First-principles data

ScTaFe2 (Fm-3m)
functional: r2SCAN+rVV10
atomic volume: 14.1 Å^3/atom

Cs2PbF6 (P-3m1)
functional: r2SCAN+rVV10
atomic volume: 19.1 Å^3/atom

tavorite-type iron fluorosulfate (C2/c), transition: Néel
functional: r2SCAN+U fit to orders, Monte Carlo
antiferromagnetic ordering temperature T_N by total-energy mapping: 114 K
expt.: Néel temperature 100 K (by magnetic susceptibility)

PtTi6Ge (Pm-3)
functional: r²SCAN
remark: the magnetic order is undecided
net magnetic moment μ: 0.06 μB/atom

Au15Ba2As2 (R-3m)
functional: r²SCAN
net magnetic moment μ: 0.00 μB/atom

YPtIn2 (Cmcm)
functional: r²SCAN
atomic volume: 22.0 Å^3/atom

La2MgVO6 (R-3)
functional: r2SCAN+U
density: 6.26 g/cm³
formation energy with respect to competing phases: -22 meV/atom

CoCrF6 (P21/c), start: HSE06
functional: spin-polarised G0W0 from HSE06
E(lowest unoccupied d) − E_CBM (G₀W₀/HSE06): 0.00 eV